How well do first-principles methods describe PuSe (Fm-3m)?

Bulk modulus: calculated: GGA-PBEsol 75.64 GPa; rVV10 62.82 GPa; MACE-MPA-0 (machine-learned potential) 63.67 GPa | lab: 98 GPa (high-pressure experiment)
Volume: calculated: rVV10 26.33 Å³/atom; rMS-RPBEl 24.79 Å³/atom; GGA-PBEsol 24.06 Å³/atom; r²SCAN 26.18 Å³/atom; MACE-MPA-0 (machine-learned potential) 25.35 Å³/atom | lab: 24.05 Å³/atom (diffraction)
Lattice constant a: calculated: GGA-PBEsol 5.769 Å | lab: 5.77 Å (NaCl type); 5.775 Å (300 K); 5.773 Å (diffraction)